DFT results

## hexagonal boron nitride (P63/mmc, no. 194)
GFN1-xTB (tight binding) results
computed band gap: 3.35 eV
experiment: band gap = 5.96 eV (hexagonal, indirect)

## trigonal Ag6TeSe5 (P3m1, no. 156), +0.75% [0001] uniaxial strain
PBEsol results
lattice constant a: 4.286 Å
c-axis lattice parameter: 18.82 Å
density: 6.487 g/cc
average distance from each atom to its closest neighbor: 2.538 Å
shortest Ag–X distance (X in the first shell): 2.550 Å
maximum distance from Ag to its first-shell neighbors: 2.715 Å

## LiFe2ZnAs2 (P4mm)
SCAN results
near-Fermi-level density of states (DOS, window half-width ≈ 0.2 eV): 0.464 states/eV per atom

## monoclinic NaLaScNbO6 (C2/m, no. 12), +3% [100] uniaxial strain
PET-OMAD-S+D3(BJ) (machine-learned potential) results
strain energy: 7.270 meV atom⁻¹
applied uniaxial stress (σ > 0 for tension): 5.955 GPa

## orthorhombic LiPbAlBi2 (Pmmm, no. 47), (001) plane strained biaxially by +3.6%
LDA results
remark: doubtful: the k-mesh, or the interpolation on it, may be too coarse
near-Fermi-level density of states (DOS, window half-width ≈ 0.2 eV): 0.577 states/eV per atom

## orthorhombic AgLiTa2O6 (Cmmm, no. 65), at 12 GPa
RPBE results
harmonic mean of the directional hole effective masses: 0.790 m0

## orthorhombic RuRhPtNi (Pmmm, no. 47)
PBE results
net magnetization: 0.30 μ_B/atom

## MnSb (P63/mmc), started as Pnma
SevenNet-l3i5 (machine-learned potential) results
enthalpy of formation: -0.04 eV atom⁻¹
experiment: formation enthalpy = -27.2 kJ/mol (hexagonal, 298 K)

## AuCuSn2 (P-3m1), -1.5% uniaxial strain along [0001]
optB88-vdW results
mean atomic volume: 21.6 Å^3/atom

## GaAlPSb (I212121)
PBE0@PBE results
computed minimum direct band gap: 1.646 eV

## tetragonal Sr2ZrSnO6 (I4/m, no. 87)
rigid-ion Morse (force field) results
lowest zone-centre optic mode frequency (negative when imaginary): -45.35 cm⁻¹

## InGaSbAs (Cm)
PBE results
mean atomic volume: 29.8 Å^3/atom

## rhombohedral GeBi2Te4 (R-3m, no. 166), (0001) plane strained biaxially by +2%
LDA results
mean atomic volume: 31.6 Å^3/atom
experiment: unstrained GeBi2Te4 (R-3m): volume = 29.61 Å³/atom (diffraction)

## tetragonal diiron arsenide (P4/nmm, no. 129), ferromagnetic (100) planes stacked antiferromagnetically
PBEsol results
near-Fermi-level density of states (DOS, window half-width ≈ 0.2 eV): 1.421 states/eV per atom
highest spin magnetic moment among all atomic sites: 1.951 μB
ΔE relative to the FM-initialized calculation: 89.08 meV per Fe atom
experiment: Fe2As (P4/nmm): ordered moment = 1.28 μB (for Fe, 290 K, Fe I site)

## monoclinic TiVO4 (P21/c, no. 14), -0.8% [100] uniaxial strain
PET-OMat-S (machine-learned potential) results
strain energy: 0.446 meV atom⁻¹
applied uniaxial stress (σ > 0 for tension): -1.656 GPa

## La2MnFeO6 (R-3), +2% uniaxial strain along [0001], other dimensions held
PBEsol results
remark: not the ground state
near-Fermi-level density of states (DOS, window half-width ≈ 0.2 eV): 0.290 states/eV per atom
spin polarization near the Fermi level: -99.98 %
highest spin magnetic moment among all atomic sites: 3.609 μB
strain energy: 3.646 meV atom⁻¹
applied uniaxial stress (σ > 0 for tension): 5.289 GPa

## K2PdC2 (P-3m1), +1.2% uniaxial strain along [0001]
vdW-DF-cx results
mean atomic volume: 24.1 Å^3/atom

## hexagonal CoMg (P-6m2, no. 187)
PBEsol results
computed band gap: 0.00 eV

## orthorhombic cesium strontium bromide (Pnma, no. 62), +3% (001) biaxial strain, out-of-plane dimension fixed
PBE results
strain energy: 7.735 meV atom⁻¹
mean in-plane normal stress in the tension-positive convention: 0.965 GPa

## rhombohedral Co3Ge2Se2 (R-3m, no. 166), +2.4% uniaxial deformation along [0001], cell otherwise fixed
PBEsol results
average distance from each atom to its closest neighbor: 2.361 Å
shortest Co–X distance (X in the first shell): 2.255 Å
maximum distance from Co to its first-shell neighbors: 2.255 Å

## orthorhombic ZrSiGe (F222, no. 22), lattice parameters set to TiSiGe values
PBE results
near-Fermi-level density of states (DOS, window half-width ≈ 0.2 eV): 0.305 states/eV per atom

## tetragonal NaLaZr2O6 (P4/mmm, no. 123), at 12 GPa
PBE results
bulk modulus B_0: 206 GPa

## rhombohedral Li2VNbO6 (R3, no. 146), lattice parameters set to Li2TaNbO6 values
PBEsol results
remark: doubtful
CBM effective mass: 1.91 m0

## NiCu2 (I4/mmm), +0.8% biaxial strain in the (001) plane
PBE results
remark: without LO-TO splitting
ω_max(Γ): 240 cm⁻¹

## rhombohedral bismuth ferrite, -2% [0001] uniaxial strain
PBEsol results
net magnetization: 0.00 μ_B/atom
experiment: BiFeO3 (perovskite): saturation moment per atom = 0.01 μB (in a saturating field, 5 K, weak ferromagnetism of canted antiferromagnet, epitaxial film, SQUID magnetometry)

## rhombohedral YGaO3 (R-3c, no. 167)
PBE results
mean atomic volume: 11.4 Å^3/atom

## vacancy-ordered double perovskite Rb2PtBr6 (Fm-3m)
PBEsol results
mean atomic volume: 30.5 Å^3/atom

## WCoSi (Pnma)
rVV10 results
enthalpy of formation: -0.32 eV atom⁻¹

## trigonal ordered Ge0.125Si0.875C (P3m1, no. 156)
PBEsol results
density: 3.598 g/cc
average distance from each atom to its closest neighbor: 1.892 Å
lattice constant a: 3.098 Å
c-axis lattice parameter: 20.29 Å
average Ge-site bond length (4 nearest neighbors): 1.940 Å

## cotunnite HfO2 (Pnma), -1% biaxial strain in the (010) plane
MACE-MPA-0+D3(BJ) (machine-learned potential) results
mean atomic volume: 9.8 Å^3/atom
experiment: unstrained HfO2 (P21/c): volume = 11.53 Å³/atom (diffraction)

## trigonal InGaAl2Sb4 (P3m1, no. 156), (0001) plane strained biaxially by -2%
PBEsol results
lattice strain Δd/d_0 of the (0001) planes: 0.976 %

## monoclinic Cu2TaCo3 (Cm, no. 8)
PET-OMat-S (machine-learned potential) results
remark: without LO-TO splitting
ω_max(Γ): 271 cm⁻¹